Computed values

CeMg2Si2-type BaPd2As2; PET-OMat-S (machine-learned potential) (remark: doubtful: it relaxed to a cell whose proportions differ from the given one's by over 8%); wavenumber of the lowest-lying optical phonon at the Brillouin zone centre (negative if imaginary) 77.01 cm⁻¹
germanium selenide, 2D sheet, strained +0.5% along both in-plane axes; DFT-PBEsol; strain energy per atom 0.241 meV atom⁻¹; mean in-plane 2D stress (positive = tensile) 0.338 N/m
GaInAsSb in P3m1, No. 156; SevenNet-l3i5 (machine-learned potential); K0 42 GPa
WZ indium phosphide; PBE0; calculated energy band gap 2.03 eV [experiment: InP (P63mc): band gap = 1.42 eV (nanostructure, 300 K, photoluminescence)]
h-boron nitride in P63/mmc, No. 194, uniaxial strain ε = -0.8% along [11-20]; rev-vdW-DF2; strain energy per atom 1.570 meV atom⁻¹; uniaxial stress σ (positive in tension) -6.824 GPa
PtPdSi2 in P21/m; PET-OMat-S (machine-learned potential); K0 157 GPa
TiSiC2 in P63mc, No. 186, (0001) in-plane biaxial strain of -3%, no out-of-plane cell relaxation; DFT-PBEsol; average nearest-neighbour interatomic distance 1.880 Å; minimum first-shell distance around Ti 1.934 Å; maximum distance from Ti to its first-shell neighbors 2.067 Å
SnSSe in Cm; PBE0; calculated energy band gap 2.12 eV [experiment: SnSSe (alloy, P-3m1): band gap = 1.59 eV (nanostructure, diffuse reflectance)]
Ta3WC4 in R-3m, No. 166, at 20 GPa; DFT-PBEsol; a 3.071 Å; unit cell dimension c 30.05 Å; crystallographic density Dx 15.73 g/cm3; average nearest-neighbour interatomic distance 2.164 Å; minimum first-shell distance around C 2.149 Å; maximum distance from C to its first-shell neighbors 2.181 Å
gold(I) bromide, 2D sheet, strained +2% along both in-plane axes; PBE0@PBE; calculated lowest direct bandgap 3.923 eV
InGaTe2, sheet; DFT-PBE; conduction band minimum below the vacuum level 3.98 eV
rock salt scandium phosphide; DFT-PBE; crystallographic density Dx 3.359 g/cm3; average nearest-neighbour interatomic distance 2.658 Å; a 5.315 Å; ⟨d⟩ from the P site to its 6 NNs 2.658 Å [experiment: density = 3.365 g/cm³ (NaCl type, powder, x-ray density), a = 5.313 Å (NaCl type, powder)]